Crystal  Space group  Case  experiment  Method  Result
La4HfN5(10-17) surface  R-3m, rhombohedral  -  -  DFT (r2SCAN)  E_surf 0.8 J m⁻²
Cs3Ta2As4O12Cl  P-1  (001) surface  -  HSE06, as a correction to r2SCAN  IP_HSE06 4.91 eV; HSE06 electron affinity 0.44 eV
K2Sn2S5  C2/c, monoclinic  -  -  DFT (r2SCAN)  total magnetic moment per atom 0.0 μB/atom
Hf4Ta2TlB8Bi  Imm2, orthorhombic  -  -  DFT (PBEsol)  total magnetic moment per atom 0.0 μB/atom
Mn3H13P7O17  P1  -  -  r2SCAN+U+rVV10  mean atomic volume 12 A^3/atom
Hf3Zr5O15  Fmm2, orthorhombic  -  -  DFT (r2SCAN)  calculated E_gap 1.5 eV
Cs4Li3TaAs4  I-42m, tetragonal  -  -  optB86b-vdW  ΔHf -0.7 eV/atom
gadolinium orthoaluminate (GdAlO3)  Ia-3, cubic  -  GdAlO3 (Pnma): optical gap 7.08 eV (host exciton energy)  hybrid DFT (HSE06)  calculated E_gap 5.5 eV
Zr20SnSb12N3  P-31m  -  -  DFT (r2SCAN)  mean atomic volume 21 A^3/atom
RuPt2(0001) surface  P6_3/mmc, hexagonal  -  -  r2SCAN+rVV10  work function Φ 5.5 eV
Cd3Te2Br2  P-4m2, tetragonal  -  -  hybrid DFT (HSE06)  calculated direct band gap 1.89 eV
ThPdSn  F-43m, cubic  -  -  hybrid DFT (HSE06)  calculated E_gap 0.5 eV
silicon ditelluride (SiTe2)  I-42d, tetragonal  -  SiTe2 (phase not stated): density 4.39 g/cm³  DFT (r2SCAN)  calculated density 2.27 g/cm^3; energy relative to competing phases 35 meV per atom; atomization energy per atom 3.14 eV/atom
Sc2Ni2Sn  P4/mbm  -  -  DFT (r2SCAN)  total magnetic moment per atom 0.0 μB/atom
Ba2La2Bi3  I213  -  -  r2SCAN+rVV10  maximum local magnetic moment 0.22 μ_B; net magnetization 0.04 T; magnitude of the spin polarisation P at the Fermi energy 86 %; ferromagnetic stabilization energy relative to the lowest competing magnetic order 12 meV per magnetic atom
Nb2AuB  Cmcm  -  -  DFT (r2SCAN)  ΔHf -0.4 eV/atom